First-principles data

DFT (LDA) run on VFe, (110) surface slab, about 10 Å thick, with aluminum in place of the outermost vanadium finished: calculated electronic band gap = 0.0 eV
DFT (LDA) run on NiV2O6 (C2/m), two-dimensional structure, 2-layer slab finished: electron affinity (EA) = 5.9 eV
DFT-PBEsol run on monoclinic ZrO2 (P2_1/c), (0 1 0) surface, film thickness 5.2 Å finished: electron affinity (EA) = 1.6 eV [experimental value: ZrO2 (phase not stated): electron affinity = 2.5 eV]
DFT-PBEsol run on BCT-ZnO, neutral native Zn interstitial, (001) biaxial strain ε = +3%, 32-atom cell, O-rich limit finished: defect formation energy = 5.0 eV
rSCAN run on 2H-Ag finished: average DOS within approximately ±0.2 eV of the Fermi level = 0.279 states/eV per atom
DFT-PBEsol run on HgZnBiBr (P3m1) (remark: doubtful) finished: average band velocity magnitude at E_F = 3.502 10⁵ m/s
SevenNet-0 (machine-learned potential) run on ordered MgGe0.5Si0.5N2 (Pc) finished: G_Hill = 83.06 GPa, modulus of elasticity (Hill average) = 212.0 GPa, Poisson's ratio from the Hill-averaged bulk and shear moduli = 0.276, v_L (polycrystal) = 8.491 km s⁻¹, shear sound speed (polycrystalline) = 4.720 km s⁻¹, Debye characteristic temperature from elastic data = 694.7 K
DFT-r2SCAN run on TaNb5N6 (P-62m) finished: average volume per atom = 11 Å^3/atom
rev-vdW-DF2 run on hexagonal MoP, (11-20) surface, film thickness 6.4 Å finished: workfunction = 4.8 eV
DFT-PBE run on AgCuIn4 (I422) finished: average DOS within approximately ±0.2 eV of the Fermi level = 0.377 states/eV per atom
DFT-PBE run on ScIn2AlGa2N6 (Cm) finished: ΔH_f = -0.5 eV/atom
DFT-PBE run on Co2Pd (P-3m1) finished: lattice parameter along the a axis = 2.629 angstrom, c lattice constant = 6.301 angstrom, ρ_calc = 9.875 g/cc, mean nearest-neighbour distance = 2.495 angstrom, minimum interatomic distance = 2.427 angstrom
DFT (LDA) run on HfSSe (P3m1), two-dimensional structure, 1 monolayer (remark: doubtful) finished: electron affinity (EA) = 5.4 eV
WC run on ordered Al0.25Ga0.75P (P-42m), As replacing P, (001)-oriented, in-plane biaxial strain of +2.4%, 1 of 16 sites doped (remark: doubtful: it includes the strain energy of another functional's geometry) finished: ΔE_sub = 0.2 eV
DFT-r2SCAN run on TiVO4 (Cmmm) finished: average DOS within approximately ±0.2 eV of the Fermi level = 0.440 states/eV per atom, spin polarization near E_F = 100 %, maximum site-projected spin moment = 0.796 μ_B
PBE+D3(BJ) run on In4TeSe2S (P3m1), neutral Se vacancy (site 1 of 2), 32-atom cell, from the pure elements finished: defect formation energy = 2.4 eV
PET-MAD-S 1.6 (machine-learned potential) run on 3C-SiC (F-43m) finished: average volume per atom = 10 Å^3/atom [experimental value: volume = 10.35 Å³/atom (diffraction)]
DFT-PBE run on PtNiAl2 (P2_1) (remark: doubtful) finished: average DOS within approximately ±0.2 eV of the Fermi level = 0.225 states/eV per atom
DFT-PBEsol run on HfTi3C3N (R3m), W replacing Ti (site 2 of 3), sublattice concentration 1/12 finished: average DOS within approximately ±0.4 eV of the Fermi level = 0.242 states/eV per atom
DFT-PBEsol run on Fe2PtNi3 (P4/mmm) finished: average volume per atom = 12 Å^3/atom
DFT-PBE run on zincblende GaAs (F-43m), Hg replacing Ga, sublattice concentration 1/16 finished: lattice parameter along the a axis = 5.791 angstrom, average distance from the dopant site to its 4 nearest neighbors = 2.621 angstrom, relative change in volume per atom = 1.213 %
DFT-PBEsol run on SiO2 (Pna2_1), (0 1 0) surface, film thickness 10.6 Å finished: γ_surf = 2.0 J/m^2 [experimental value: SiO2 (amorphous): mean surface energy = 0.259 J/m² (296 K, surface enthalpy, dried precipitated silica gel, heat of solution calorimetry)]
DFT-HSE06 run on wurtzite LiCl, (10-10) surface, film thickness 6.8 Å finished: IP = 8.6 eV
HSE06@PBE run on ordered WSe1.5Te0.5 (C2/m), two-dimensional structure, 2-layer slab finished: electron affinity (EA) = 3.6 eV
DFT-r2SCAN run on KBiS2 (R-3m), (10-10) surface, 10.8 Å film finished: workfunction = 4.5 eV
GLLB-SC run on ZnSiN2 (R3m), (11-20) surface, film thickness 4.6 Å finished: calculated electronic band gap = 2.8 eV
DFT-PBE run on ordered In0.5Ga0.5As0.75Sb0.25 (R3m), neutral vacant As site (next to 3 Ga and 1 In), 32 atoms per supercell (remark: doubtful) finished: average DOS within approximately ±0.4 eV of the Fermi level = 0.133 states/eV per atom
rev-vdW-DF2 run on ordered W0.5Mo0.5Te2 (Pmma), two-dimensional structure, 1 monolayer finished: electron affinity (EA) = 3.9 eV
DFT (LDA) run on Re3MoO12 (Im-3m), neutral O vacancy (next to 2 Re), 32-atom cell finished: mean radial shift ⟨Δr⟩ of the defect's first neighbours (negative if inward) = 0.066 angstrom, largest displacement magnitude among host-lattice atoms = 0.110 angstrom
DFT-PBEsol run on PdNiSi2 (Pmn2_1) finished: incompressibility = 176 GPa
DFT (LDA) run on alpha-quartz GeO2 (P3_121), (0001) surface, film thickness 7.7 Å finished: IP = 8.5 eV
DFT-r2SCAN run on rutile SnO2 finished: average volume per atom = 12 Å^3/atom [experimental value: volume = 11.92 Å³/atom (diffraction)]